DFT-PBEsol run on alpha-copper gallium oxide finished: volume per atom = 11 Å³/atom [experimental value: volume = 11.32 Å³/atom (diffraction)]
DFT-PBEsol run on monoclinic Ga6PAs5 (Cm), (010)-oriented surface, 11.9 Å slab finished: computed minimum direct band gap = 1.158 eV
TASK run on trigonal Ca3N2 (calcium nitride) (P-3m1), (10-11)-oriented surface, 17.8 Å slab finished: ionization potential (IP) = 1.8 eV
r2SCAN+D3(BJ) run on monoclinic ScSbO4 (P2_1/c) finished: volume per atom = 12 Å³/atom
optPBE-vdW run on Y2IrGe (P21/m) finished: computed band gap E_g = 0.0 eV
DFT-PBEsol run on CrMn2C (Cmcm), (110) surface, 12.6 Å film (remark: doubtful) finished: surface energy per unit area = 4.0 J m⁻²
BLYP run on cubic Mg2RuH6 (Fm-3m), (111)-oriented surface, 7.6 Å slab finished: ionization potential (IP) = 5.0 eV
DFT-HSE06 run on orthorhombic NbRu3Ni2Al4 (Amm2), neutral vacancy on the aluminum sublattice (V(Al)) (next to 6 Al, 2 Ni and 6 Ru), periodic cell with 40 atoms finished: average DOS within approximately ±0.4 eV of the Fermi level = 0.296 states/eV per atom
HISS run on tetragonal ScV4Ru5 (P4/mmm), (110)-oriented surface, 8.5 Å slab finished: vacuum work function = 4.7 eV
DFT-PBEsol run on cubic ScHfIrPd (F-43m), (110)-oriented surface, 9.2 Å slab finished: computed band gap E_g = 0.0 eV
DFT-HSE06 run on Cs3IrO4 (I4/mmm) (remark: doubtful) finished: computed largest spacing between adjacent energy levels near the Fermi level = 1.614 eV
DFT-r2SCAN run on orthorhombic TaIrSi (Pnma), silver atom occupying a tantalum lattice site (Ag(Ta)), with 25% silver finished: lattice parameter along the a axis = 6.378 Å, lattice constant b = 3.854 Å, unit-cell parameter c = 7.249 Å, mean dopant–neighbour distance over the 15 closest atoms = 2.968 Å, volumetric strain based on volume per atom = 1.220 %
DFT-HSE06 run on tetragonal YZr2Zn (P4mm), neutral vacancy on the zirconium sublattice (V(Zr)) (next to 1 Y, 4 Zn and 8 Zr), periodic cell with 32 atoms finished: average DOS within approximately ±0.4 eV of the Fermi level = 0.753 states/eV per atom
DFT-HSE06 run on orthorhombic SrO2 (strontium peroxide) (Immm), (100)-oriented surface, 6.3 Å slab finished: surface energy per unit area = 0.8 J m⁻²
PET-OMat-S (machine-learned potential) run on tetragonal RhCo6Pt (P4/mmm) finished: volume per atom = 12 Å³/atom
DFT-r2SCAN run on tetragonal Sc8Ta (I4/mmm) finished: volume per atom = 24 Å³/atom
r2SCAN+rVV10 run on MnAl5 (P21/m), neutral Al interstitial, 36-atom cell, Al-rich (remark: doubtful: the cells may be in different spin or electronic states, so their differences needn't come from the stated change) finished: formation enthalpy = 1.4 eV
DFT-PBEsol run on monoclinic BaSiP2O8 (C2/m), bromine atom occupying an oxygen lattice site (Br(O)) (4-fold site), site fraction 1/24 finished: computed occupied-unoccupied gap = 0.705 eV
PBEsol+DMFT run on monoclinic Rh6CoPt2 (C2/m), (100)-oriented surface, 5.4 Å slab finished: largest lasting magnetic moment of any d shell in the paramagnetic regime = 1.356 μ_B, maximum equal-time d-shell moment = 1.857 μ_B, quasiparticle mass renormalization = 1.644
DFT-PBEsol run on PtPdGe2 (Pmn21) finished: E_f = -0.5 eV/atom
BEEF-vdW run on tetragonal AuCu3Al2 (I4_1/amd), (001)-oriented surface, 11.5 Å slab finished: vacuum work function = 4.7 eV
DFT-PBEsol run on TaMo, (001) film, about 11 Å thick ({110} on the underlying cubic axes), with W for the outermost Ta finished: average DOS within approximately ±0.2 eV of the Fermi level = 0.629 states/eV per atom
DFT-PBEsol run on rhombohedral Co3Ni (R-3m), (11-20)-oriented surface, 4.9 Å slab finished: surface energy per unit area = 2.8 J m⁻²
DFT-PBEsol run on MoCuAl4 (P4/mmm), Fe substituting for Cu, 1 in 4 finished: average DOS within approximately ±0.4 eV of the Fermi level = 0.600 states/eV per atom, spin polarization ratio near the Fermi energy = -2.60 %, total spin moment per cell = 0.285 μ_B, largest local magnetic moment (spin contribution) = 0.205 μ_B
r2SCAN+SOC run on monoclinic Y6C2N (C2/m), (010)-oriented surface, 3.5 Å slab finished: average DOS within approximately ±0.2 eV of the Fermi level = 0.831 states/eV per atom
DFT-PBEsol run on BeCd2O3 (Cmc21) finished: E_f = -1.6 eV/atom
MS0 run on Mg3SnSe4 (I-42m), (100) surface, 6.1 Å film finished: ionization potential (IP) = 5.5 eV
DFT-r2SCAN run on tetragonal ZrPd3 (I4/mmm), neutral vacancy on the palladium sublattice (V(Pd)) (site 2 of 2), periodic cell with 32 atoms finished: average DOS within approximately ±0.4 eV of the Fermi level = 0.436 states/eV per atom
r2SCAN+rVV10 run on WPtCu (P4/nmm), (100) surface, 6.9 Å film finished: surface energy per unit area = 3.0 J m⁻²
DFT-r2SCAN run on monoclinic Li5CuO4 (C2/m) finished: conduction-band effective mass = 1.17 m₀
DFT-r2SCAN run on orthorhombic Rb2Tl3AgO2S (Pmm2) (remark: doubtful: the gap is so narrow that the bands may be inverted) finished: hole effective mass (harmonic mean over directions) = 0.407 m₀
DFT-r2SCAN run on rhombohedral Mn3Co3Si2 (R3m), (11-20)-oriented surface, 9.8 Å slab finished: net magnetization = 1.7 μB/atom